Formula  Symmetry  System  experimental value  Theory  Remark  Result
C4VW3  Pmm2  -  -  r²SCAN  -  calculated band gap Eg 0.00 eV
Al2GaN4Sc  Pm  -  -  mBJ  -  directionally averaged hole effective mass (harmonic mean) 2.872 m0
AlAs4Ga5P2  R3  -  -  HSE06  without LO-TO splitting  highest Γ-point phonon frequency 411 cm⁻¹
Al2GeO6Zn  R3  -  -  HSE06  -  frequency of the lowest Γ-point optical mode (negative values denote imaginary frequencies) 137.3 cm⁻¹
hexagonal diamond elemental silicon  P63/mmc  under biaxial strain of -1.5% in the (10-10) plane  -  PBEsol  -  elastic strain energy 6.245 meV atom⁻¹; average in-plane stress (σxx + σyy)/2 (tensile > 0) -3.237 GPa
AgBaBiTe3  P21/m  -  -  PBEsol  -  ΔEf -0.71 eV per atom
SrMg6In2  P4/mmm  -  -  PBEsol  -  volume 25.4 Å³/atom
MoPdNi2Ge2  P4mm  -1.5% uniaxial strain along [001], other dimensions held  -  r²SCAN  -  average nearest-neighbor distance 2.404 Å; shortest Pd–neighbor distance in the first coordination shell 2.453 Å; longest Pd bond length in the first coordination shell 3.172 Å
Cu2InSb2  P-3m1  -  -  HSE06  -  frequency of the lowest Γ-point optical mode (negative values denote imaginary frequencies) 74.56 cm⁻¹
MgNY3  Pm-3m  -  -  PBEsol  -  volume 22.4 Å³/atom
Mg2PtPd  P4/mmm  -  -  TM  -  volume 15.4 Å³/atom
BeCd3Te4  I-42m  -  -  r²SCAN  -  volume 31.6 Å³/atom
AlGa3PSb3  Pmm2  -  -  HSE06  -  CBM effective mass 0.15 m0
AlCuInLiTe4  I-4  -  -  PET-MAD-S 1.6+D3(BJ) (machine-learned potential)  -  bulk modulus B0 40 GPa
BaLi2Ni3  P6/mmm  using the BaNi3Zn2 cell parameters  -  LDA (VWN)  -  electronic density of states near the Fermi level (within about 0.2 eV) 0.418 states/eV per atom; max. atomic spin moment ms 0.000 Bohr magnetons
cubic Laves phase Co2Zr  -  -  -  PBEsol  without LO-TO splitting  highest Γ-point phonon frequency 311 cm⁻¹
ilmenite-type magnesium metagermanate  -  -  volume = 9.67 Å³/atom (diffraction)  rev-vdW-DF2  -  volume 9.9 Å³/atom
Br2Cs2K2O  I4/mmm  using the Cs2K2OI2 cell parameters  -  HSE06  -  calculated smallest direct gap 2.432 eV
F (elemental fluorine)  P63/m  P = 4 GPa  F2 (solid) at ambient pressure: density = 1.9 g/cm³  HSE06+D3  doubtful: two programs disagree under rVV10  a 7.946 Å; lattice parameter c 2.813 Å; density 2.461 g/cm3; average nearest-neighbor distance 1.386 Å; shortest F–neighbor distance in the first coordination shell 1.386 Å; longest F bond length in the first coordination shell 1.386 Å
IrNiSi2  Pmn21  -  -  HISS  -  calculated band gap Eg 0.00 eV
Cs2H5Na3  C2/m  -  -  HSE06  -  ΔEf -0.18 eV per atom
ZrSi2  Cmcm  -  -  PBEsol  -  frequency of the lowest Γ-point optical mode (negative values denote imaginary frequencies) 158.1 cm⁻¹
Cd2MgS3  I-4m2  +1.5% strain along the [001] axis, no transverse cell relaxation  -  HSE06  -  calculated smallest direct gap 2.708 eV
Ca3HfSb6Zr2  Cm  -  -  PBEsol  -  longitudinal sound velocity vl (polycrystalline) 3.895 km/s; polycrystalline shear wave velocity 2.032 km/s; Debye temperature ΘD from the average sound velocity 224.4 K